DFT results

We ran a fit to the RPA's screening (on r²SCAN's bands) on Ag2Ga2Te3Se (space group C2) and found that its inverse range of the screening is 1.17 Å⁻¹.

We ran DFT (r2SCAN) on interstitial He in PbZr2O2 (space group I4/mmm) (remark: in a cell of 20 atoms) and found that its binding energy of one added He atom is -2.52 eV and its volume that one added He atom takes up is 6.4 Å³.

When a neutral oxygen vacancy (V_O) in orthorhombic Ni3CuO6 (space group Cmmm) is calculated with r²SCAN with the RPA's correction, the energy of a vacancy of O with the RPA's correction is 1.21 eV.

We ran the study of adsorption in HSE06 (starting from r²SCAN+rVV10's structures) on a tetragonal AlGaCu2Te4(100) slab (space group I-4) and found that its adsorption energy of O by HSE06 is 0.44 eV, its adsorption energy of S by HSE06 is -1.07 eV and its adsorption energy of O less that of S by HSE06 is 1.52 eV.

When orthorhombic C6H4B2O4 (space group Pbca) is calculated with hybrid DFT (HSE06), the theoretical least direct gap is 4.80 eV.

When Hf7ZrO16 (space group P-1) is calculated with hybrid DFT (HSE06), the theoretical band gap is 5.59 eV.

We ran DFT (r2SCAN) on tetragonal Co5Fe4 (space group I4/mmm) and found that its mean surface energy of the equilibrium shape is 2.763 J/m², its flatness of the equilibrium shape is 1.03, its elongation of the equilibrium shape is 1 and its formation energy of a 5 nm particle is 0.050 eV per atom.

We ran r²SCAN+D4 on tetragonal BiYOSe2 (space group P4/nmm) and found that its shear modulus is 25 GPa and its Young's modulus is 67 GPa.

We ran HSE06 with spin-orbit coupling where it matters, averaged at 300 K, over all directions on cubic ZnO (space group F-43m) and found that its mean hole mass in HSE06 is 1.59 mₑ. In experiments on ZnO (wurtzite, P63mc), the hole mass is 0.59 m_e.

We ran DFT (r2SCAN) on SrLa2Al2O7 (space group Cmcm) and found that its shear modulus is 107 GPa and its Young's modulus is 266 GPa. When SrLa2Al2O7 (I4/mmm) is measured, the shear modulus is 100 GPa (polycrystal, 88.1% dense, ultrasonic).

When SrSc2O (space group R-3m) is calculated with DFT (r2SCAN), the density is 3.74 g/cm³, the energy above competing phases is 338 meV/atom, the cohesive energy is 4.44 eV/atom and the states at Fermi level is 0.42 per eV per atom.

We ran hybrid DFT (HSE06) on monoclinic Sn2Zn2AsP3 (space group C2) and found that its theoretical least direct gap is 1.40 eV.